DFT results

Compound & Symmetry & Case & Functional & Remark & Result & measured \\
\hline
InGa2ScN4 & P3m1 & +1% uniaxial strain along [0001] & GGA-PBEsol & - & mean transverse strain ε_trans -0.265 % & - \\
Ge₃C₅ & P-43m & - & PET-OMAD-S (machine-learned potential) & - & K0 220 GPa & - \\
aluminium nitride (AlN) & P6₃/mmc & - & GGA-PBEsol & - & K0 252 GPa & AlN (P63mc): bulk modulus 201 GPa \\
BaSrZrSnO6 & F-43m & - & GGA-PBEsol & - & calculated minimum direct band gap 4.196 eV & - \\
Li4AgInSi2 & R-3m & - & GGA-PBE & doubtful: it includes the strain energy of another functional's geometry & formation energy per atom -0.14 eV per atom & - \\
VSnSe4 & - & sheet, +0.75% biaxial strain in its plane & GGA-PBE & - & workfunction 5.56 eV & - \\
3C-SiC & F-43m & - & r²SCAN & - & C44 263.2 GPa; Poisson's ratio (Voigt–Reuss–Hill average) 0.154; Vickers hardness HV from an empirical formula 30.89 GPa; longitudinal wave velocity of the polycrystalline aggregate 12.45 km s⁻¹; transverse sound velocity vt of the polycrystalline aggregate 7.965 km s⁻¹; elastic Debye temperature θD 1196 K & C44 256 GPa (β, single crystal, 298 K), Poisson's ratio 0.16 (beta, ceramic, sintered, about 93% dense), microindentation hardness 25.5 GPa (β), longitudinal speed of sound 11.2 km/s (cubic), Debye temperature 1200 K (3C, 300 K); SiC (phase not stated): transverse speed of sound 7.6 km/s (macroscopically isotropic) \\
Al₂In₂As₃Sb & Pm & - & PET-MAD-S 1.6 (machine-learned potential) & - & shear modulus (VRH average) 28.62 GPa; VRH Young's modulus 73.49 GPa; Poisson's ratio (Voigt–Reuss–Hill average) 0.284; Vickers hardness HV from an empirical formula 4.321 GPa; longitudinal wave velocity of the polycrystalline aggregate 4.437 km s⁻¹; transverse sound velocity vt of the polycrystalline aggregate 2.437 km s⁻¹ & - \\
rutile-type ruthenia & - & -1.2% biaxial strain parallel to (001) & GFN1-xTB (tight binding) & - & strain energy per atom 2.492 meV/atom; mean biaxial stress (tension positive) -3.764 GPa & - \\
Ge₅Si₃ & P3m1 & (0001) biaxial strain, ε∥ = +1.5%, ε⊥ = 0 & HSE06@PBE & - & calculated bandgap 0.71 eV & - \\
ScInN2 & R-3m & - & r²SCAN & - & orientationally averaged effective hole mass (harmonic average) 0.426 m_e & - \\
beta-SnAg₈Se₆ & - & -1.5% biaxial strain parallel to (001) & PET-MAD-S 1.6 (machine-learned potential) & - & strain energy per atom 1.428 meV/atom; mean biaxial stress (tension positive) -0.629 GPa & - \\
CrCdO₂ & P2₁/m & - & GGA-PBE & - & formation energy per atom -1.14 eV per atom & - \\
Ag₅PS₄I₂ & Amm2 & - & revPBE+D3(BJ) & doubtful & orientationally averaged effective hole mass (harmonic average) 0.911 m_e & - \\
Hf₄CN₃ & Cmmm & - & GGA-PBEsol & - & density of states N(E) averaged over approximately EF ± 0.2 eV 0.244 states/eV per atom & - \\
Ti₂MoZrSi₄ & Pmm2 & - & r2SCAN+rVV10 & - & density of states N(E) averaged over approximately EF ± 0.2 eV 0.517 states/eV per atom & - \\
HfSSe & P3m1 & - & r²SCAN & - & CBM effective mass 0.57 m_e & - \\
cubic diamond (carbon) & - & - & SCAN & - & mean atomic volume 5.6 A^3/atom & volume 5.67 Å³/atom (diffraction) \\
TaGaCl₈ & P2 & - & PET-OMat-S+D3(BJ) (machine-learned potential) & - & shear modulus (VRH average) 4.29 GPa; VRH Young's modulus 10.77 GPa; Poisson's ratio (Voigt–Reuss–Hill average) 0.254 & - \\
YAl4N5 & I4/mmm & - & r²SCAN & without LO-TO splitting & highest-frequency Γ mode without LO–TO splitting 865 cm⁻¹ & - \\
GaAl₃O₆ & R3 & - & PBE0 & - & calculated minimum direct band gap 7.187 eV & GaAl3O6 (alloy, R-3c): band gap 7.88 eV (film, XPS energy-loss onset) \\
GaAl2As3 & I-4m2 & +2% biaxial strain in the (001) plane & GW (G₀W₀@PBE) & - & calculated minimum direct band gap 1.569 eV & - \\
PbZnS2 & P3m1 & - & PET-MAD-S 1.6 (machine-learned potential) & doubtful: it relaxed to a cell whose proportions differ from the given one's by over 8%; without LO-TO splitting & highest-frequency Γ mode without LO–TO splitting 305 cm⁻¹ & - \\
sodium metathioborate (NaBS₂) & P2₁/c & - & GGA-PBEsol & - & formation energy per atom -0.72 eV per atom & - \\